Calculated properties

| Formula | Space group | Functional | Remark | Highest zone-center phonon [cm⁻¹] | experiment |
|---|---|---|---|---|---|
| O<sub>6</sub>ScY<sub>3</sub> | Cmc2<sub>1</sub> | r2SCAN | without LO-TO splitting | 651 | - |
| Ag2CdGeTe2Se2 | C2 | r²SCAN+rVV10 | without LO-TO splitting | 260 | - |
| α-Ga<sub>4</sub>GeO<sub>8</sub> | - | r2SCAN | without LO-TO splitting | 821 | - |
| CuMoO4-III | P-1 | PBEsol+U | without LO-TO splitting | 880 | - |
| Ba<sub>2</sub>BiIrO<sub>6</sub> | P-1 | r2SCAN | has imaginary modes; without LO-TO splitting | 691 | - |
| CuF<sub>5</sub>Pd | Immm | PBEsol+U | has imaginary modes; without LO-TO splitting | 761 | - |
| K2CeCl6 | C2/m | r²SCAN+rVV10 | has imaginary modes; without LO-TO splitting | 295 | - |
| HgCo(SCN)4 | I-4 | r2SCAN | without LO-TO splitting | 2189 | - |
| AlS<sub>4</sub>ScZn | Imma | r2SCAN | without LO-TO splitting | 406 | - |
| C<sub>2</sub>PtRb<sub>2</sub> | P-3m1 | r2SCAN | without LO-TO splitting | 1840 | highest zone-centre phonon 1833 cm⁻¹ (powder, Raman) |
| H<sub>4</sub>KLiN<sub>2</sub>O<sub>6</sub>S<sub>2</sub> | P2<sub>1</sub> | r2SCAN | without LO-TO splitting | 3491 | - |
| 6H-Cl<sub>3</sub>MnRb | - | r²SCAN+U+rVV10 | has imaginary modes; without LO-TO splitting | 313 | - |
| BaCF<sub>2</sub>O<sub>3</sub>Zn | P6<sub>3</sub>/m | r2SCAN | without LO-TO splitting | 1460 | - |
| Ba<sub>2</sub>NdO<sub>6</sub>Ru | C2/m | r2SCAN | without LO-TO splitting | 758 | - |
| O<sub>16</sub>Ru<sub>7</sub>Ti | Immm | r2SCAN | without LO-TO splitting | 729 | - |
| Cl<sub>6</sub>K<sub>2</sub>Mo | C2/m | r²SCAN+U+rVV10 | has imaginary modes; without LO-TO splitting | 339 | - |
| Cs<sub>2</sub>Li<sub>2</sub>Te<sub>4</sub>Th | C2/m | r²SCAN+rVV10 | without LO-TO splitting | 328 | - |
| La<sub>2</sub>MgO<sub>6</sub>V | R-3 | r²SCAN+U | has imaginary modes; without LO-TO splitting | 728 | - |
| FeGaRuTa | F-43m | r2SCAN | without LO-TO splitting | 272 | - |
| H<sub>6</sub>NaRb<sub>2</sub>Rh | P-3m1 | r2SCAN | without LO-TO splitting | 1826 | - |
| F<sub>6</sub>K<sub>2</sub>MoNa | Fm-3m | r²SCAN+U | has imaginary modes; without LO-TO splitting | 558 | - |
| Al<sub>2</sub>BaGeS<sub>6</sub> | P1 | r2SCAN | without LO-TO splitting | 479 | - |
| AgRbS<sub>2</sub>SeZr | P2<sub>1</sub>/m | r²SCAN+rVV10 | without LO-TO splitting | 313 | - |
| O<sub>12</sub>SnV<sub>4</sub> | C2 | r2SCAN | without LO-TO splitting | 1062 | - |